| Compound | Space group | Case | Functional | Remark | Result | expt. |
|---|---|---|---|---|---|---|
| Na4UO5 | I4/m, No. 87 | substitutional vanadium impurity at the U site, substitution level 1/4 | DFT (PBEsol) | - | calculated largest energy gap near the Fermi level 1.781 eV; calculated highest occupied to lowest unoccupied eigenvalue gap 0.272 eV | - |
| MgYCuP2 | P3m1, No. 156 | (11-20) surface, slab thickness = 8.0 Å | HSE06 hybrid DFT | - | calculated electronic band gap 1.37 eV | - |
| BaBiBS4 | P-1, No. 2 | substitutional Zn impurity at the B site, substitution level 1/6 | DFT (PBEsol) | - | calculated largest energy gap near the Fermi level 1.383 eV; calculated highest occupied to lowest unoccupied eigenvalue gap 0.000 eV | undoped BaBiBS4 (C2/m): band gap 2.34 eV (experimental value quoted from Geng et al.) |
| V2MoSi | Ama2, No. 40 | (110) surface, slab thickness = 5.8 Å | r2SCAN+D3(BJ) | doubtful: it includes the strain energy of another functional's geometry | surface energy γ 3.38 J/m2 | - |
| Ni7Zn3 | C2/m, No. 12 | - | HISS | - | calculated electronic band gap 0.00 eV | - |
| Sc3RhGaAl2Sn2 | Amm2, No. 38 | (010) surface, slab thickness = 6.0 Å | PBEsol+DMFT | - | calculated electronic band gap 0.00 eV | - |
| TiFe2Rh | F-43m, No. 216 | (110) surface, slab thickness = 4.2 Å | DFT (PBEsol) | doubtful | surface energy γ 2.38 J/m2 | - |
| ordered Mg0.875Zn0.125O | P4/mmm, No. 123 | substitutional Ag impurity at the Mg site (site 4 of 4), substitution level 1/28 | AM05 | - | total magnetic moment per cell 1 μ_B; maximum local spin moment 0.386 μ_B | - |
| perovskite CdSnO3 | - | - | DFT (PBEsol) | - | calculated electronic band gap 0.88 eV | band gap 3.0 eV (powder) |
| Ag3Cu | P-6m2, No. 187 | (11-20) surface, slab thickness = 4.2 Å | r2SCAN+D4 | doubtful | workfunction 4.28 eV | - |
| La3AuS6 | P-1 | (110) surface, 3.6 Å film | HSE06 hybrid DFT | - | ionization potential 5.82 eV | - |
| YAgTe2 | P-3m1, No. 164 | - | HSE06 hybrid DFT | - | calculated electronic band gap 1.24 eV | - |
| MnCoPtAl | F-43m, No. 216 | neutral Al-on-Mn antisite, 32-site supercell, all Δμ = 0 relative to the elemental phases | DFT (PBEsol) | - | ΔE_f -1.04 eV | - |
| Mg6CoSn2 | P-62m | - | DFT-LDA | - | N(E) within ~0.4 eV of E_F 0.490 states/eV per atom | - |
| TiSn3S6Se2 | P3m1, No. 156 | substitutional In impurity at the Sn site (site 3 of 3), substitution level 1/12 | r2SCAN+D3(BJ)-ATM | doubtful: the moment doesn't fit the electron count, so bands are partly filled on this k-mesh | total magnetic moment per cell 0.778 μ_B; maximum local spin moment 0.183 μ_B | - |
| Cu6SbAsSe8 | Amm2, No. 38 | - | HSE06 hybrid DFT | doubtful: it includes the strain energy of another functional's geometry | ΔE_mix vs. Pmm2 Cu3AsSe4 and Pmm2 Cu3SbSe4 4.866 meV/atom | - |